Simulation summary

Compound; Space group; System; Theory; Remark; Result; experimental value
filled beta-cristobalite-type CsTaN2; -; -; PET-OMat-S (machine-learned potential); -; lowest optical phonon at the zone centre (negative if imaginary) -91.04 cm⁻¹; -
CuBC4N4; P-43m; -; DFT (r2SCAN); -; "lowest optical phonon at the zone centre (negative if imaginary) 82.48 cm⁻¹; mean electronic relative permittivity 3.121; long-wavelength refractive index (mean over directions) 1.766; birefringence (extraordinary less ordinary index) 0.000"; -
CdBi2PbO6; R3; -; DFT (PBEsol); without LO-TO splitting; highest zone-center phonon 521 cm⁻¹; -
Rb3NaAuICl2; Pm; -; PBEsol+D3(BJ); -; volume 33.5 Å³ per atom; -
La3Al2; Immm; -; DFT (PBEsol); -; formation energy -0.31 eV per atom; -
CoTiNi2N; P4/mmm; with the lattice vectors of CoPtNi2N; DFT (PBEsol); doubtful; magnetic moment 0.13 μB per atom; -
NaAuBaTeSe; P2; -; DFT (PBEsol); -; static dielectric constant 12.3; -
Ca2MgSbAs; Cmc21; -; DFT (r2SCAN); -; bulk modulus 43 GPa; -
Ta2Si; I4/mcm; uniaxially strained by +1.2% along [100]; rSCAN; -; "density of states within about 0.2 eV of the Fermi level 0.506 states/eV per atom; energy relative to the unstrained cell 1.621 meV/atom; uniaxial stress, positive in tension 2.844 GPa"; -
MgZrGa6; P4/mmm; -; AM05; -; computed band gap 0.00 eV; -
W2MoCr; Fm-3m; -; PET-OMAD-S (machine-learned potential); -; bulk modulus 274 GPa; -
RbScO2; P63/mmc; at 3 GPa; hybrid DFT (HSE06); -; computed smallest direct gap 5.602 eV; -
Ba2SrCaTe4; I4/mmm; -; PET-OMat-S+D3(BJ) (machine-learned potential); -; bulk modulus 34 GPa; -
Cd4Zn2SSe5; P3m1; -; Stillinger-Weber (force field); -; lowest optical phonon at the zone centre (negative if imaginary) 34.79 cm⁻¹; -
GaBr2I; P-1; at 4 GPa; HSE06+D3; -; "longest distance from Ga to its first shell of neighbours 2.277 Å; change in volume -25.17 %"; -
Na2PbCdCl6; R3; +1.5% uniaxial strain along [1-100], other dimensions held; hybrid DFT (HSE06); -; computed band gap 4.53 eV; -
ordered Cs0.4Li0.6At; C2/m; under biaxial strain of +1.2% in the (100) plane; PET-MAD-S 1.6 (machine-learned potential); doubtful: it relaxed to a cell whose proportions differ from the given one's by over 8%; lowest optical phonon at the zone centre (negative if imaginary) 20.25 cm⁻¹; -
PtNi3O6; R3; under biaxial strain of +1% in the (0001) plane; MACE-MPA-0 (machine-learned potential); -; "energy relative to the unstrained cell 1.477 meV/atom; mean in-plane stress, positive in tension 2.290 GPa"; -
InGaAl3Sb5; Imm2; -; r2SCAN+SOC; -; hole mass (harmonic mean over directions) 0.128 m_e; -
Pb3CdSn2Se6; Amm2; -; DFT (r2SCAN); -; volume 27.9 Å³ per atom; -
Ga4AsBi3; P-43m; -; DFT (r2SCAN); -; density of states within about 0.2 eV of the Fermi level 0.048 states/eV per atom; -
MnP-type NiSi; Pnma; +2% biaxial strain in the (100) plane; hybrid DFT (HSE06); -; volume 12.0 Å³ per atom; unstrained NiSi (Pnma): volume = 12.15 Å³/atom (diffraction)
Ca2FeCo3Si2P2; C2; +2.4% biaxial strain in the (001) plane; PET-MAD-S 1.6 (machine-learned potential); -; lowest optical phonon at the zone centre (negative if imaginary) 156.7 cm⁻¹; -
ordered Mo1.5W1.5Pt; R32; with the lattice vectors of Ta3Mo3Pt2; DFT (PBEsol); -; "mean distance to the nearest neighbour 2.598 Å; mean distance from the W site to its 14 nearest neighbours 2.933 Å"; -